DFT results

When tungsten diarsenide (C2/m) is calculated with DFT-r2SCAN, the lattice constant a is 9.076 Å, the unit-cell edge length b is 3.349 Å and the lattice parameter c is 7.712 Å. In experiments on WAs2 (C2/m), a = 9.085, b = 3.318, c = 7.69 Å (powder, X-ray diffraction, on the paper's own axes).